Within PBE+D3(BJ), tungsten hafnium sulfide (WHfS4) [Pmma] is found to have a volume of 19 A^3/atom.
Within GGA-PBE, chromium niobium oxide (CrNbO4) [I-4m2] is found to have a volume of 12 A^3/atom.
GaIn5P2As4 [Pm] was studied in MACE-MPA-0 (machine-learned potential), where its volume equals 28 A^3/atom.
ordered In0.25Al0.5Ga0.25As0.75Sb0.25 [Cm] was studied in SevenNet-l3i5+D3(BJ) (machine-learned potential), where its volume equals 26 A^3/atom.
Within MACE-MPA-0 (machine-learned potential), NaSbO2 [C2/c] is found to have a volume of 16 A^3/atom.
Within GGA-PBE, Al6Sb4AsP [C222] is found to have a volume of 27 A^3/atom.
ordered Al1.5In0.5BPAs2 [C2] was studied in GGA-PBE, where its volume equals 20 A^3/atom.
Within r2SCAN meta-GGA, fluorite-type Al2Pt is found to have a volume of 17 A^3/atom. In the lab, it shows a volume of 17.20 Å³/atom (diffraction).
Al6As2PSb3 [P31m] was studied in PET-MAD-S 1.6 (machine-learned potential), where its volume equals 26 A^3/atom.
Mg4AsBr3Cl2 [P-62m] was studied in PET-OMAD-S+D3(BJ) (machine-learned potential), where its volume equals 25 A^3/atom.
Within GGA-PBE, magnesium nickel silver germanide (MgNi2AgGe2) [Pmn21] is found to have a volume of 15 A^3/atom.
Cu3Mn9CN2 [P-3m1] was studied in PET-OMat-S (machine-learned potential), where its volume equals 11 A^3/atom.
MgHgSe2 [R3m] was studied in SevenNet-0 (machine-learned potential), where its volume equals 29 A^3/atom.
Within rSCAN, Ag3Pb intermetallic [Fm-3m] is found to have a volume of 20 A^3/atom.
Within SevenNet-0 (machine-learned potential), NiAs-type CrSb [P63/mmc] is found to have a volume of 21 A^3/atom. As measured, it has a volume of 19.88 Å³/atom (diffraction).
Within revPBE, yttrium gallium aluminum oxide (YGaAl2O6) [R3] is found to have a volume of 11 A^3/atom.
Within PET-OMat-S (machine-learned potential), zirconium cobalt bismuth antimonide (Zr4Co4BiSb3) [P-43m] is found to have a volume of 19 A^3/atom.
ordered In0.5Al0.375Ga0.125S0.25Se0.75 [P3m1] was studied in PBE+D3(BJ), where its volume equals 26 A^3/atom.
cadmium tin oxide (CdSnO3) [Pnma] was studied in GGA-PBE, where its volume equals 13 A^3/atom.
HgZnSnSe4 [I-4] was studied in PET-OMAD-S (machine-learned potential), where its volume equals 27 A^3/atom.
TiLi intermetallic [P4/nmm] was studied in PET-OMat-S (machine-learned potential), where its volume equals 18 A^3/atom.
SnCdAsP [I212121] was studied in DFT-LDA, where its volume equals 26 A^3/atom.
Within GGA-PBE, titanium tantalum oxide (TiTaO4) [I-4m2] is found to have a volume of 13 A^3/atom.
Within r2SCAN meta-GGA, SrCu2Sb2 [P4/nmm] is found to have a volume of 22 A^3/atom.